DFT results

Task: estimate the WC result for TiPbO₂S (space group Pmm2, No. 25).
Answer: theoretical lowest direct bandgap 0.856 eV

Task: estimate the DFT-PBE result for Sc2Ni2N3Br3 (space group P-6m2) (on the lattice of Sc2Ni2N3Cl3).
Answer: net magnetization 0.14 Bohr magnetons per atom

Q: What does PET-OMat-S (machine-learned potential) give for NbSiC2 (space group R3m) (Pm order with 50% unlike pairs)?
A: The relative energy E_rel (reference: R3m ordering) is 1.175 meV atom⁻¹.

Q: What does PET-OMat-S (machine-learned potential) give for TaLi₂SbO₆ (space group R3, No. 146)?
A: The lowest optical phonon frequency at Γ (imaginary shown as negative) is 151.1 cm^-1.

Q: What does BLYP give for HfSi₂O₆ (space group C222, No. 21) (remark: doubtful)?
A: The orientationally averaged effective hole mass (harmonic average) is 2.012 m_e.

Q: What does DFT-PBEsol give for GaBN₂ (space group R3m, No. 160)?
A: The compression modulus is 246 GPa.

Task: estimate the PBEsol+D3 result for ordered ZnSe₀.₅Te₀.₅ (space group P3m1, No. 156).
Answer: volume per atom 25.2 A^3/atom

Q: What does DFT-PBEsol give for Pb6SnTe7 (space group R-3)?
A: The theoretical energy gap is 0.48 eV.

Task: estimate the PBEsol+D3 result for CaPb₂I₆ (space group P3m1, No. 156).
Answer: orientationally averaged effective hole mass (harmonic average) 0.555 m_e

Task: estimate the SevenNet-l3i5 (machine-learned potential) result for In₂PF (space group P4/nmm, No. 129).
Answer: shear modulus (VRH average) 12.59 GPa, aggregate Young's modulus Y (VRH) 34.81 GPa, C11 71.99 GPa, C12 41.69 GPa, C13 29.59 GPa and C33 99.29 GPa

Q: What does DFT-PBE give for ZnCd₃S₂Se₂ (space group Pm, No. 6) (-1.5% [010] uniaxial strain)?
A: The orientationally averaged effective hole mass (harmonic average) is 0.237 m_e, the strain-induced change in total energy is 1.030 meV atom⁻¹ and the σ_uniaxial (tensile > 0) is -0.737 GPa.

As measured, unstrained Bi2O2Se (I4/mmm) has a volume of 18.49 Å³/atom (diffraction).
Q: What does PET-OMat-S+D3(BJ) (machine-learned potential) give for bismuth oxyselenide (Bi₂O₂Se) (space group I4/mmm, No. 139) (-2.4% [001] uniaxial strain)?
A: The volume per atom is 18.1 A^3/atom.

Task: estimate the DFT-PBE result for CuAl2 (space group P-3m1).
Answer: electronic density of states near the Fermi level (within about 0.2 eV) 0.247 states/eV per atom

Measurements on unstrained FeNi (alloy, Fm-3m) find an ordered moment of 2.6 μB (for Fe, neutron diffuse scattering).
Q: What does WC give for L10 FeNi (strained +1.8% in shear between [110] and [001])?
A: The electronic density of states near the Fermi level (within about 0.2 eV) is 0.648 states/eV per atom, the mean Fermi velocity ⟨vF⟩ is 4.528 10⁵ m/s, the spin polarisation in the vicinity of the Fermi level is -28.00 %, the largest on-site spin moment is 2.515 Bohr magnetons, the strain-induced change in total energy is 1.602 meV atom⁻¹ and the shear stress component is 2.553 GPa.

Q: What does DFT-PBEsol give for Ag4Br3Cl (space group Pm-3m)?
A: The volume per atom is 22.2 A^3/atom.

Task: estimate the PBE+rVV10L result for CdZnTe2 (space group R3m) (-1% biaxial strain in the (0001) plane).
Answer: conduction-band effective mass 0.06 m_e